Computed values

Q: What does HSE06+D3(BJ) give for neutral Hᵢ in monoclinic ordered InTe₀.₂₅Se₀.₃₇₅S₀.₃₇₅ (space group Pm, #6) (simulation box of 32 atoms)?
A: The calculated maximum bandgap in the neighbourhood of the Fermi energy is 0.456 eV, the calculated HOMO-LUMO energy gap ΔEHL is 0.231 eV, the M_tot per cell is 1 Bohr magnetons and the largest local spin magnetic moment μ_spin is 0.153 Bohr magnetons.

Task: estimate the HISS result for Cr(Sn) in berndtite (tin disulfide) (space group P3̄m1, #164) (1 out of 9).
Answer: calculated maximum bandgap in the neighbourhood of the Fermi energy 1.725 eV, calculated HOMO-LUMO energy gap ΔEHL 0.199 eV and largest local spin magnetic moment μ_spin 3.071 Bohr magnetons
As measured, SnS2 (P-3m1) has a band gap of 2.1 eV (n-type).

Q: What does DFT (PBEsol) give for Ga substituting for Ge in SrCu2GeSe4 (space group Ama2) (1 in 4)?
A: The calculated maximum bandgap in the neighbourhood of the Fermi energy is 0.770 eV and the calculated HOMO-LUMO energy gap ΔEHL is 0.000 eV.

Q: What does r2SCAN+D3(BJ)-ATM give for neutral V(Te) (3-fold site) in monoclinic Cs₂CaCd₂Te₄ (space group C2/m, #12) (simulation box of 36 atoms)?
A: The calculated maximum bandgap in the neighbourhood of the Fermi energy is 1.498 eV and the calculated HOMO-LUMO energy gap ΔEHL is 1.498 eV.

Task: estimate the HSE06 hybrid DFT result for BaGa4O7 (space group Pmn21).
Answer: calculated maximum bandgap in the neighbourhood of the Fermi energy 4.591 eV and calculated HOMO-LUMO energy gap ΔEHL 4.591 eV

Q: What does HSE06 hybrid DFT give for neutral V(Al) in tetragonal ordered YSc₀.₅Al₀.₅N₂ (space group I4̄, #82) (simulation box of 40 atoms)?
A: The calculated maximum bandgap in the neighbourhood of the Fermi energy is 2.066 eV, the calculated HOMO-LUMO energy gap ΔEHL is 0.565 eV, the M_tot per cell is 3 Bohr magnetons and the largest local spin magnetic moment μ_spin is 0.559 Bohr magnetons.

Q: What does DD-r2SCANH give for neutral Fᵢ in orthorhombic CsSc₂F₇ (space group Cmmm, #65) (simulation box of 30 atoms) (remark: doubtful)?
A: The calculated maximum bandgap in the neighbourhood of the Fermi energy is 6.966 eV.

Q: What does DD-r2SCANH give for N(O) (site 1 of 3) in orthorhombic SnGa₂O₄ (space group Ama2, #40) (1 out of 24)?
A: The calculated maximum bandgap in the neighbourhood of the Fermi energy is 2.536 eV, the calculated HOMO-LUMO energy gap ΔEHL is 1.982 eV, the M_tot per cell is 1 Bohr magnetons and the largest local spin magnetic moment μ_spin is 0.463 Bohr magnetons.

Task: estimate the r2SCAN meta-GGA result for Ag(Cu) in chalcopyrite copper gallium telluride (x_Ag = 25%).
Answer: calculated maximum bandgap in the neighbourhood of the Fermi energy 0.636 eV and calculated HOMO-LUMO energy gap ΔEHL 0.636 eV
Experimentally, undoped CuGaTe2 (chalcopyrite, I-42d) has a band gap of 1.23 eV.

Q: What does HSE06 hybrid DFT give for Sr(Ba) in tetragonal barium titanate (space group P4mm, #99) (1 out of 8)?
A: The calculated maximum bandgap in the neighbourhood of the Fermi energy is 3.317 eV and the calculated HOMO-LUMO energy gap ΔEHL is 3.317 eV.
When undoped BaTiO3 (P4mm) is measured, the band gap is 3.1 eV (single crystal).

Q: What does r2SCAN meta-GGA give for a sheet of MgAl2Se4?
A: The calculated maximum bandgap in the neighbourhood of the Fermi energy is 1.897 eV and the calculated HOMO-LUMO energy gap ΔEHL is 1.897 eV.

Task: estimate the HISS result for S(Br) in monoclinic RbCaBrI₂ (space group P2₁/m, #11) (1 out of 6) (remark: doubtful).
Answer: calculated maximum bandgap in the neighbourhood of the Fermi energy 2.660 eV

Task: estimate the B1WC result for bandylite (H₄CuBO₄Cl).
Answer: calculated maximum bandgap in the neighbourhood of the Fermi energy 2.638 eV, calculated HOMO-LUMO energy gap ΔEHL 2.622 eV and largest local spin magnetic moment μ_spin 0.746 Bohr magnetons

Task: estimate the HSE06 hybrid DFT result for Ca4NBiSe (space group Cmcm).
Answer: calculated maximum bandgap in the neighbourhood of the Fermi energy 1.548 eV and calculated HOMO-LUMO energy gap ΔEHL 1.548 eV

Task: estimate the HSE06 hybrid DFT result for trigonal TlCdSbBr₆ (space group P312, #149).
Answer: calculated maximum bandgap in the neighbourhood of the Fermi energy 3.224 eV and calculated HOMO-LUMO energy gap ΔEHL 3.224 eV

Q: What does CAM-B3LYP give for Mn(Zn) (site 3 of 4) in triclinic ordered Cd₀.₅Zn₀.₅Te (space group P1, #1) (1 out of 8)?
A: The calculated maximum bandgap in the neighbourhood of the Fermi energy is 4.163 eV, the calculated HOMO-LUMO energy gap ΔEHL is 4.163 eV, the M_tot per cell is 5 Bohr magnetons and the largest local spin magnetic moment μ_spin is 4.593 Bohr magnetons.

Task: estimate the DD-RSH-CAM result for Zn(Cr) in rhombohedral Na₃CrH₆ (space group R3̄, #148) (1 out of 7).
Answer: calculated maximum bandgap in the neighbourhood of the Fermi energy 2.619 eV, calculated HOMO-LUMO energy gap ΔEHL 2.182 eV, M_tot per cell 19 Bohr magnetons and largest local spin magnetic moment μ_spin 3.150 Bohr magnetons

Task: estimate the HSEsol result for monoclinic ordered Ge₀.₁₈₇₅Si₀.₈₁₂₅ (space group C2, #5).
Answer: calculated maximum bandgap in the neighbourhood of the Fermi energy 0.911 eV and calculated HOMO-LUMO energy gap ΔEHL 0.911 eV

Task: estimate the r2SCAN+D3(BJ) result for TaS2H (space group R3m).
Answer: calculated maximum bandgap in the neighbourhood of the Fermi energy 2.233 eV and calculated HOMO-LUMO energy gap ΔEHL 2.233 eV

Q: What does HSE06 hybrid DFT give for Zn(Si) in sillimanite (Al₂SiO₅) (space group Pnma, #62) (1 out of 4)?
A: The calculated maximum bandgap in the neighbourhood of the Fermi energy is 4.343 eV, the calculated HOMO-LUMO energy gap ΔEHL is 0.393 eV, the M_tot per cell is 2 Bohr magnetons and the largest local spin magnetic moment μ_spin is 0.801 Bohr magnetons.
In the lab, undoped Al2SiO5 (Pnma) shows a band gap of 9.1 eV (single crystal, XPS valence edge plus core-level electron energy loss onset).

Task: estimate the r2SCAN0 result for Au(Cu) in tetragonal Ag₂CuPTe₄ (space group I4̄, #82) (1 out of 4).
Answer: calculated maximum bandgap in the neighbourhood of the Fermi energy 1.453 eV and calculated HOMO-LUMO energy gap ΔEHL 1.453 eV

Task: estimate the RS-DDH result for neutral V(As) in monoclinic NaScAs₂O₇ (space group C2, #5) (simulation box of 33 atoms).
Answer: calculated maximum bandgap in the neighbourhood of the Fermi energy 4.351 eV, calculated HOMO-LUMO energy gap ΔEHL 4.351 eV, M_tot per cell 1 Bohr magnetons and largest local spin magnetic moment μ_spin 0.381 Bohr magnetons

Q: What does HSE06 hybrid DFT give for S(O) (next to 2 Si) in hexagonal Bi₂Si₃O₉ (space group P6₃/m, #176) (1 out of 18)?
A: The calculated maximum bandgap in the neighbourhood of the Fermi energy is 4.616 eV and the calculated HOMO-LUMO energy gap ΔEHL is 4.616 eV.

Task: estimate the rSCAN result for a neutral Si-on-Ge antisite (site 3 of 3) in Ge3Si (space group Pmc21) (32-atom cell).
Answer: calculated maximum bandgap in the neighbourhood of the Fermi energy 0.427 eV and calculated HOMO-LUMO energy gap ΔEHL 0.427 eV